At the r2SCAN+D3(BJ) level, orthorhombic AuAlSe₂ (No. 49) shows an electron effective mass of 0.46 m_0. According to mTASK, trigonal CaMn₂O₈ (No. 164) (remark: doubtful) has a mh* (harmonic average over directions) of 3.502 m_0. According to rSCAN, tetragonal BaPd₂P₄ (No. 139) has a density of electronic states g(E) within roughly 0.2 eV on either side of the Fermi level of 0.270 states/eV per atom. According to DFT-PBEsol, tetragonal YZr₂N₃ (No. 139) (+1% biaxial strain parallel to (001)) has a V/N of 12.7 Å³/atom. According to DFT (r2SCAN), orthorhombic In₅AlSb₆ (No. 25) has a V/N of 34.2 Å³/atom. According to MACE-MPA-0 (machine-learned potential), tetragonal ordered PbSi₁.₅Ge₀.₅C₂ (No. 119) (remark: doubtful: it relaxed to a cell whose proportions differ from the given one's by over 8%) has a V/N of 15.7 Å³/atom. According to BEEF-vdW, tetragonal Sc₃CoIn₂ (No. 123) (+1.2% biaxial strain parallel to (110)) has a net magnetization of 0.07 Bohr magnetons per atom. According to hybrid DFT (HSE06), trigonal ordered GaP₀.₇₅As₀.₂₅ (No. 156) has a calculated smallest direct gap of 1.821 eV. According to DFT-PBEsol, AlB3N4 (P-43m) has a calculated electronic band gap of 3.44 eV. According to hybrid DFT (HSE06), tetragonal HfZrCB (No. 123) has a density of electronic states g(E) within roughly 0.2 eV on either side of the Fermi level of 0.281 states/eV per atom and an average vF of 8.616 10⁵ m/s. According to MACE-MPA-0 (machine-learned potential), NaGaSe2O8 (C2/m) has a bulk modulus B0 of 35 GPa. At the r2SCAN+rVV10 level, AlBN2 (Pm) (at 2.5 GPa) shows a V/N of 9.2 Å³/atom. According to DFT (r2SCAN), zinc-blende GaN (F-43m) has a lattice parameter along the a axis of 4.506 Å, a mass density of 6.077 g/cm^3, a mean nearest-neighbour distance of 1.951 Å, a shortest bond length from Ga to its first coordination sphere of 1.951 Å and a longest Ga–neighbour distance in the first coordination sphere of 1.951 Å. In experiments on it, a = 4.52 Å (β) and the density is 6.095 g/cm³ (zincblende). At the TM level, FeSi (Pm-3m) (at 6 GPa) shows a calculated electronic band gap of 0.00 eV. Experiment gives FeSi (P213) at ambient pressure a band gap of 0.06 eV (electrical transport). At the r2SCAN+SOC level, orthorhombic CaGe (No. 63) shows a density of electronic states g(E) within roughly 0.2 eV on either side of the Fermi level of 0.365 states/eV per atom. According to PET-MAD-S 1.6 (machine-learned potential), trigonal Na₃HF₂ (No. 164) has an enthalpy of formation of -2.08 eV atom⁻¹. According to TM, Sr2HfAlO6 (Fm-3m) has a density of electronic states g(E) within roughly 0.2 eV on either side of the Fermi level of 0.457 states/eV per atom. According to hybrid DFT (HSE06), GaAl6P4As3 (R3m) (+1% biaxial strain in the (11-20) plane) has a calculated smallest direct gap of 2.386 eV. According to r2SCAN+D3(BJ), SnPt2Se6 (P-3m1) (+0.5% biaxial strain in the (0001) plane) has a lowest q = 0 optical phonon frequency ν_opt (minus sign if imaginary) of 21.61 cm^-1. According to MS0, orthorhombic Ba₂CdF₆ (No. 71) (remark: doubtful) has a mh* (harmonic average over directions) of 4.834 m_0. At the hybrid DFT (HSE06) level, orthorhombic ordered CrSn₀.₅Ge₁.₅ (No. 38) shows a bulk modulus B0 of 148 GPa. According to DFT-PBEsol, monoclinic ordered In₀.₂Ga₀.₄Al₀.₄N (No. 8) has an enthalpy of formation of -0.78 eV atom⁻¹. According to DFT (r2SCAN), tetragonal MgAg₂SnTe₄ (No. 82) (under uniaxial strain of -2.4% in the [100] direction) has a calculated smallest direct gap of 0.670 eV. At the DFT-PBEsol level, orthorhombic AlB₂N₃ (No. 36) (+2% biaxial strain parallel to (001)) shows a lowest q = 0 optical phonon frequency ν_opt (minus sign if imaginary) of 206.8 cm^-1, a directionally averaged lattice thermal conductivity κL at 300 K of 85.52 W/m-K and an orientation-averaged phonon thermal conductivity at 300 K for isotopically pure material of 88.64 W/m-K.